Formula	Symmetry	experiment	Functional	Result
MnSnVO₆	Pbcn	-	r²SCAN+U+rVV10	computed energy gap 0.5 eV
Y2CuO4	Cmce	-	r²SCAN+U	largest local moment 0.57 Bohr magnetons; spontaneous magnetization 0.00 T; min(E_non-FM) − E_FM -157 meV per magnetic atom
ordered Ba₂Te₀.₅S₂.₅	C2/m	-	r²SCAN+rVV10	ρ 4.40 g/cm3; signed distance to the hull of all other phases (positive above) 155 meV atom⁻¹; cohesive energy E_c 4.49 eV/atom; density of states at the Fermi level 0.32 per eV per atom
K₂Si₂B₆O	R3̄m	-	r²SCAN	shear modulus 75.6 GPa; E 185 GPa
full-Heusler Fe₂TiSi	-	-	r²SCAN	ρ 6.94 g/cm3; signed distance to the hull of all other phases (positive above) -36 meV atom⁻¹; cohesive energy E_c 5.19 eV/atom
SnTeSe(102̄) surface	P2₁/m	-	r²SCAN+rVV10	surface energy per unit area 0.3 J/m2
Co₃AsO₆	R3	-	r²SCAN+U	shear modulus 85 GPa; E 223 GPa
Cu₂Mn₃Te₄	I4̄2m	-	r²SCANh	largest local moment 4.43 Bohr magnetons; spontaneous magnetization 0.00 T; min(E_non-FM) − E_FM -161 meV per magnetic atom
Ti₂GeO₅	Pca2₁	-	r²SCAN+U	ρ 4.20 g/cm3; signed distance to the hull of all other phases (positive above) 42 meV atom⁻¹
Pd2HfO5	R-3m	-	r²SCAN	ρ 8.07 g/cm3; signed distance to the hull of all other phases (positive above) 303 meV atom⁻¹; cohesive energy E_c 5.04 eV/atom; density of states at the Fermi level 0.40 per eV per atom
Sr₇Nb₅O₁₈	P2₁/c	-	PBEsol	total magnetic moment per atom 0.0 μ_B/atom
D022-ordered CrNi₃	-	-	r²SCAN	average volume per atom 11 Å³/atom
Be₃WN₄	P6₃mc	-	r²SCAN	average volume per atom 9 Å³/atom
Y₂SbO₅	P1̄	-	r²SCAN+rVV10	average volume per atom 14 Å³/atom
VO₂(B)	C2/m	band gap 0.6 eV (give or take 0.1, in a phase that strain holds, at an unstated temperature, by infrared spectroscopy and ellipsometry, on a twinned crystal)	HSE06	computed energy gap 1.2 eV
Cu₆ZnSn	I4₁/amd	-	r²SCAN	total magnetic moment per atom 0.0 μ_B/atom